First-principles data

compound & symmetry & case & functional & calculated band gap [eV] & experimental value \\
\hline
Al1 As3 Ga1 In1 & Imm2 & on the lattice of InGaAlP3 & HSE06@PBE & 1.8 & - \\
Pd1 Pt1 Te4 & P21/c & - & HSE06 & 0.0 & - \\
SnO2 & P6222 & - & GW (G₀W₀@PBEsol) & 3.7 & SnO2 (P42/mnm): band gap = 3.6 eV (bulk) \\
AgAlTe2 & I-42d & +2.25% biaxial strain in the (001) plane, other dimensions held & LDA & 0.7 & unstrained AgAlTe2 (I-42d): band gap = 2.27 eV (300 K, room-temperature measurement quoted from Tell et al.) \\
ZnTe (zinc telluride) & P6222 & - & HSE06@PBE & 1.3 & ZnTe (F-43m): band gap = 2.39 eV (2 K) \\
Ge7 Si5 & R3 & - & MS2 & 0.7 & - \\
Hf2 Si4 V1 W1 & Pmmm & - & PBEsol & 0.0 & - \\
La2FeNiGa4 & Amm2 & +3.6% biaxial strain in the (001) plane, other dimensions held & PBE & 0.0 & - \\
Au1 Se2 Tl1 & I-4m2 & +1% biaxial strain in the (001) plane, other dimensions held & PBEsol & 0.0 & - \\
Cl2 Cs1 Na1 & R-3m & - & GW (G₀W₀@PBE) & 7.2 & - \\
Hf2 S6 Zr1 & - & freestanding sheet, +0.75% biaxial strain in its plane & PBE & 1.3 & - \\
N3 Nb1 Ti1 V1 & Imm2 & -1.5% uniaxial strain along [100] & PBE & 0.0 & - \\
C2 Si1 Sn1 & P-4m2 & +0.8% biaxial strain in the (001) plane & GW (G₀W₀@PBE) & 1.7 & - \\
Al1 Ga1 N2 & P3m1 & - & r2SCAN & 3.4 & - \\
NaCoO2 (sodium cobalt oxide) & Pmmn & +2% uniaxial strain along [001] & PBE & 0.0 & - \\
AlTaO4 (aluminum tantalate) & Cmc21 & at 5 GPa & PBEsol & 3.0 & - \\
alpha-TeO2 & P41212 & +3% biaxial strain in the (100) plane & HSE06@PBE & 4.0 & unstrained TeO2 (P41212): optical gap = 3.5 eV \\
CdCl2 (cadmium chloride) & P-4m2 & - & PBE0@PBE & 5.0 & CdCl2 (R-3m): band gap = 6.4 eV (single crystal, near-normal-incidence reflectance) \\
Ti3Sb & Pm-3n & - & AM05 & 0.0 & band gap = 0 eV (A15, a metal, no gap) \\
Mo3 S4 Se2 & - & freestanding sheet & PBE & 1.7 & - \\
Cd1 Mg3 O8 Zn4 & Pm & -1% uniaxial strain along [001] & r2SCANh & 2.2 & - \\
Ge1 Si14 Sn1 & P-42m & - & HSE06@PBE & 0.9 & - \\
Zn4S3Se & P3m1 & +2% biaxial strain in the (0001) plane, other dimensions held & PBE0@PBE & 3.1 & - \\
WS2 & P63/mmc & -2.4% uniaxial strain along [11-20] & PBE & 0.9 & unstrained WS2 (P63/mmc): band gap = 1.4 eV (indirect, bulk) \\
4H-silicon carbide & - & +1.6% uniaxial strain along [1-100] & PBE0@PBE & 3.8 & unstrained SiC (4H, P63mc): band gap = 3.25 eV (298 K) \\
Cd1 S2 Zn1 & P3m1 & +4.5% biaxial strain in the (0001) plane, other dimensions held & GLLB-SC & 2.3 & - \\
Pb6SeTe5 & C2/m & -1.2% biaxial strain in the (100) plane & GLLB-SC & 1.2 & - \\
double perovskite Rb2AgSbCl6 & - & - & PBE0@PBE & 2.9 & - \\
α-cesium tin bromide & - & - & GW (G₀W₀@PBE) & 1.0 & - \\
Hf1 Se2 Sn1 Te2 & C2 & +0.75% uniaxial strain along [100] & HSE06 & 1.0 & - \\
Ge1 Hf1 Si1 Te8 Zr1 & - & freestanding sheet, -1% uniaxial strain along a shortest lattice vector & PBE & 0.6 & - \\
C1 Si3 & R3m & - & SCAN & 0.0 & - \\